Calculated properties

## Ge1 P2 Te4 [I-4m2]
PBEsol results
volume: 25 Å3/atom

## As1 Cr1 Cu1 I1 [R3m]
PET-OMat-S (machine-learned potential) results
volume: 23 Å3/atom

## W3MoS8 [P-6m2], -2.25% biaxial strain in the (0001) plane
PET-MAD-S 1.6+D3(BJ) (machine-learned potential) results
volume: 17 Å3/atom

## γ-Si3N4 [Fd-3m], +1.6% biaxial strain in the (110) plane
PET-OMAD-S (machine-learned potential) results
volume: 9 Å3/atom
observed: unstrained Si3N4 (P63/m): volume = 10.39 Å³/atom (200 K, diffraction)

## wurtzite boron phosphide
PBE results
volume: 12 Å3/atom
observed: BP (F-43m): volume = 11.77 Å³/atom (diffraction)

## Co3 Ge1 Pt1 Si3 [R3]
PET-OMat-S (machine-learned potential) results
volume: 12 Å3/atom

## Ge2 Pt3 [Cmcm], +2.4% uniaxial strain parallel to [010]
SevenNet-0 (machine-learned potential) results
volume: 17 Å3/atom
observed: unstrained Ge2 Pt3 (Pnma): volume = 15.83 Å³/atom (diffraction)

## rhodochrosite (manganese carbonate) [R-3c]
PBEsol results
volume: 10 Å3/atom
observed: volume = 10.29 Å³/atom (295 K, diffraction)

## Be1 C1 Ge1 Te1 [I212121], -2.4% uniaxial strain parallel to [100]
r²SCAN results
volume: 17 Å3/atom

## low-cristobalite aluminum phosphate [C2221]
SevenNet-0 (machine-learned potential) results
volume: 16 Å3/atom
observed: AlPO4 (P3121): volume = 12.86 Å³/atom (diffraction)

## Ca1 O3 V1 [Cmcm]
r²SCAN results
volume: 17 Å3/atom

## Ge3N4 [I-43d]
PET-OMat-S+D3(BJ) (machine-learned potential) results
volume: 11 Å3/atom